formula & space group & system & observed & theory & remark & result \\
\hline
MgZnS2 & Pna21 & - & - & HSE06 & - & calculated direct gap Eg^dir 3.97 eV; density 2.99 g cm⁻³; signed distance to the hull of all other phases (positive above) 14 meV/atom \\
thallium(I) oxide & R-3m & - & volume 22.51 Å³/atom (diffraction) & r2SCAN+rVV10 & - & cell volume per atom 23 A^3/atom \\
Ni7Zn & Fm-3m & - & - & r²SCAN & - & density 9.22 g cm⁻³; signed distance to the hull of all other phases (positive above) 13 meV/atom; atomisation energy per atom 4.28 eV/atom; DOS(EF) 0.96 per eV per atom \\
Ca2MgBe2P2S2 & P-3m1 & carriers: holes, per-atom: 0.1 & - & r²SCAN & - & r2SCAN superconducting transition temperature at a doping of 0.1 holes per atom 2.3 K; superconducting Tc from an anisotropic r2SCAN calculation at a hole concentration of 0.1 per atom 3.6 K; r2SCAN λep at a hole doping of 0.1 h⁺/atom 0.47; logarithmic average phonon frequency ω_log at 0.1 holes per atom in r2SCAN 25.8 meV \\
Ag2NOF7(110) & P1 & - & - & r2SCAN+rVV10 & - & E_surf 0.2 J/m² \\
MgHf2RhPt2Sb3 & P3m1 & - & - & r²SCAN & - & bulk modulus K 131 GPa \\
FeMo2O4 & I41/amd & - & - & r2SCAN+U & - & bulk modulus K 147 GPa \\
rock-salt magnesium selenide(100) & - & - & - & r²SCAN & - & valence band maximum below the vacuum level 5.5 eV \\
Rb2I4O11 & P1 & temperature: 300 & - & Boltzmann equation in the hybrid HSE06 & - & phonon ⟨Γ/ω⟩ at 300 K (HSE06, BTE) 8.65 % \\
KFePtO4 & P21/m & temperature: 300, mass of: Pt, mass: 55.0 & - & Boltzmann equation in r2SCAN+U, with Pt's mass set to 55 & - & mean relative phonon linewidth at 300 K (BTE, r2SCAN+U, one element's mass changed) 1.56 %; κC/(κP + κC) at T = 300 K (phonon BTE, r2SCAN+U, mass substitution on one element) 4.38 %; four-phonon scattering fraction for heat-carrying phonons at 300 K (BTE, r2SCAN+U, one element's mass changed) 8.4 %; phonon MFP at 50% κL accumulation at 300 K from the r2SCAN+U BTE with the atomic mass of one element modified 14.3 nm \\
AuSb4Te7 & P-3m1 & - & - & r2SCAN+D4 & - & cell volume per atom 31 A^3/atom \\
Re3CoOs & Amm2 & - & - & r²SCAN & - & density 19.54 g cm⁻³; signed distance to the hull of all other phases (positive above) 52 meV/atom; atomisation energy per atom 7.10 eV/atom; DOS(EF) 0.63 per eV per atom \\
hafnium nitride & P63/mmc & - & HfN (Fm-3m): Young's modulus 420 GPa (ceramic, 298 K, 5% porosity); HfN (rock salt, Fm-3m): shear modulus 174 GPa & PBEsol & - & elastic shear modulus 172 GPa; E 428 GPa \\
Lu2ZnS4 & Fd-3m & - & - & the Wannier-Mott model (on r2SCAN's masses and permittivity) & by the Wannier-Mott model & calculated excitonic binding energy entering the optical bandgap 0.06 eV \\
Sc3O4 & P2/c & - & - & r²SCAN & - & total magnetic moment per atom 0.0 Bohr magnetons per atom \\
tusionite (MnSn(BO3)2) & - & - & density 4.78 g/cm³ (tusionite, dolomite type, calculated from cell, X-ray) & r2SCAN+U & - & density 4.77 g cm⁻³; signed distance to the hull of all other phases (positive above) -22 meV/atom \\
Cr2AlSi3(110) & P4mm & - & - & r²SCAN & - & E_surf 1.6 J/m² \\
LiCuF4(100) & I4/mcm & - & - & r²SCAN & - & valence band maximum below the vacuum level 9.5 eV \\
TiAl5 & Cmmm & (021) surface & - & r²SCAN & - & E_surf 1.3 J/m² \\
Sc3TiN4 & Pm-3m & - & - & r²SCAN & - & bulk modulus K 232 GPa \\
rutile tin dioxide & P42/mnm & - & bulk modulus 203 GPa (polycrystal, ultrasonic) & r²SCAN & - & bulk modulus K 208 GPa \\
YZr5O12 & P1 & - & - & r2SCAN with independent particles and HSE06's gap & - & spread of the absorption onset energy E_onset between polarisations 0.07 eV; high-frequency dielectric constant ε∞ in the independent-particle approximation 4.77; maximum theoretical power conversion efficiency (PCE) of a solar absorber layer 30 nm thick 5.8 %; abs. coeff. (589 nm) 0.00 per μm \\
KSrIrWO6 & F-43m & - & - & PBEsol & - & elastic shear modulus 90 GPa; E 236 GPa \\
Tl3AsS3 & R3m & - & density 7.04 g/cm³ (ellisite, X-ray density, X-ray diffraction) & r2SCAN+rVV10 & - & density 7.05 g cm⁻³; signed distance to the hull of all other phases (positive above) -26 meV/atom; atomisation energy per atom 3.16 eV/atom \\
NaMgPb & P4/nmm & - & - & r²SCAN & - & width of the transparency window above the lowest plasmon 0.00 eV; width of the energy window where the principal components of Re ε differ in sign 0.22 eV; chroma √(a*² + b*²) 14; CIE L* 70; colour coordinate a* -10; color coordinate b* -10 \\
O1-nickel dioxide & P-3m1 & - & - & r2SCAN+U+rVV10 & - & smallest splitting between the lowest and next conduction bands near the conduction band minimum 1.00 eV; electron effective mass in the lightest direction 0.78 m₀; m*e along the heaviest axis 1.25 m₀; splitting between the spin-up and spin-down conduction band minima 0.00 eV; splitting between the lowest and next conduction bands at the conduction band minimum 1.16 eV; minimum splitting between the top two valence bands near the VBM 0.59 eV \\
GaCr(BO3)2 & R-3 & - & - & r2SCAN+U & - & bulk modulus K 215 GPa \\
La4Nb4W5O27 & P-3c1 & - & - & r²SCAN & - & cell volume per atom 14 A^3/atom \\
Th2Te3 & Pnma & (101) surface & - & r2SCAN+rVV10 & - & work function φ 4.1 eV \\
InGa18AlN20 & Pmm2 & temperature: 300, bands: hse06, carriers: holes, doping: 19 & - & AMSET (r2SCAN's bands fitted to HSE06's, with spin-orbit coupling) & - & AMSET thermopower at 300 K for 10¹⁹ cm⁻³ hole doping 228 μV/K; maximum p-type power factor at 300 K from AMSET 5.2 μW/(cm K²); (S²σ)_max for hole doping along the highest-PF axis (AMSET, T = 300 K) 12.7 μW/(cm K²); p-type power factor anisotropy at 300 K (AMSET, best-axis peak over worst-axis value at the same doping) 1000; maximum p-type thermoelectric figure of merit at 300 K (assumed κL) 0.15 \\
MgHg3S4 & I-42m & temperature: 900, bands: hse06, carriers: electrons, doping: 19 & - & perturbation theory (r2SCAN) & - & ε∞ (AMSET input) 7.1 \\
FeSn2SbO8 & Immm & - & - & HSE06 & - & mean free path above which phonons carry half of the heat at 300 K (Boltzmann transport, HSE06) 74.0 nm; relative weight of the four-phonon channel in the scattering of phonons that carry heat, from HSE06-based Boltzmann transport at 300 K 3.1 % \\